First-principles data

According to r²SCAN, TiS₂ (P3̄m1, no. 164) has a bulk modulus B_0 of 31 GPa. In experiments on it, the bulk modulus is 45.9 GPa (by x-ray diffraction under pressure).

According to r²SCAN, filled skutterudite LaFe4As12 (Im-3) has a formation energy from the elements of -0.3 eV atom⁻¹.

According to r²SCAN, NdPtIn (P6̄2m, no. 189) has an average volume per atom of 23 Å³/atom.

According to r²SCAN, a (1 0 1)-oriented surface of FeCoB (Fmmm, no. 69) has an E_vac − E_F of 4.4 eV.

At the r²SCAN level, the (001) surface of Gd2Ni2Al (Immm) shows a γ_surf of 1.2 J/m².

At the r²SCAN level, KInO₂ (R3̄m, no. 166) shows an average volume per atom of 14 Å³/atom.

According to the RPA on the volume (on r²SCAN's orbitals), KSbB₂O₆ (Cc, no. 9) has a RPA equilibrium volume of 12.19 Å³/atom. In experiments on KSbB2O6 (Cc), the volume is 12.15 Å³/atom (293 K, diffraction).

At the r²SCAN level, Cu₄MnSe₄ (I4̄2m, no. 121) shows a mass per unit volume of 5.95 g/cm^3, a decomposition energy ΔE_d (compound minus competing phases) of 21 meV per atom, an E_coh per atom of 3.56 eV atom⁻¹ and a DOS(E_F) of 0.47 per eV per atom.

At the PET-MAD, by classical dynamics at 300 K level, ZrTa₂B₆ (P6/mmm, no. 191) (temperature: 1600) shows a coefficient of linear thermal expansion (CLTE) at 300 K from MD simulations using a universal machine-learning potential of 9.3 10⁻⁶/K.

According to r²SCAN, SrGaGe (P6₃/mmc, no. 194) has a bulk modulus B_0 of 51 GPa.

According to r²SCAN, alumotantite (AlTaO₄) has a shear modulus μ of 143 GPa and a tensile modulus of 363 GPa.

At the r²SCAN level, Gd₃(BO₃)S₃ (P1̄, no. 2) shows a shear modulus μ of 48 GPa and a tensile modulus of 124 GPa.

At the r²SCAN level, Ca₂ZrTiGe₂O₁₀ (P1̄, no. 2) shows an average volume per atom of 13 Å³/atom.

At the r²SCAN level, NaNbO₂ (P6₃/mmc, no. 194) shows an average volume per atom of 11 Å³/atom. Experiment gives it a volume of 11.01 Å³/atom (diffraction).

At the r²SCAN level, Ta2V2C3 (C2/m) shows a formation energy from the elements of -0.7 eV atom⁻¹.

According to r²SCAN+rVV10, AgFe2GaTe4 (I-42m) has a bulk modulus B_0 of 49 GPa.

At the r²SCAN+U level, Ba₂VO₄ (P2₁/c, no. 14) shows a bulk modulus B_0 of 69 GPa.

At the r²SCAN level, the (001) surface of In2GeSe (I-42d) shows a γ_surf of 0.6 J/m².

According to r²SCAN, AlZrTaO₆ (P4₂nm, no. 102) has an average volume per atom of 11 Å³/atom.

At the HSE level, CaZrN₂ (I4₁/amd, no. 141) shows a calculated energy gap of 0.9 eV.

According to PBEsol+DMFT at 600 K with a fixed double counting, paramagnetic, Fe₃Co₄Si (I4/mmm, no. 139) has a DMFT spectral gap in the paramagnetic state of 0.0 eV, a max. local √⟨m_z²⟩ (DMFT) of 2.72 Bohr magnetons and a max. long-lived local moment m_z (DMFT, PM phase) of 2.50 Bohr magnetons.

According to r²SCAN, a (4 1 1)-oriented surface of Ru₄Ir₅ (I4/mmm, no. 139) has an E_vac − E_F of 5.1 eV.

At the r²SCAN level, NbCo₂Pd (R3̄m, no. 166) shows a magnetization M of 0.0 μ_B/atom.

According to r²SCAN, Y₄Zr₃O₁₂ (P1̄, no. 2) has a mass per unit volume of 5.41 g/cm^3, a decomposition energy ΔE_d (compound minus competing phases) of -13 meV per atom and an E_coh per atom of 7.40 eV atom⁻¹.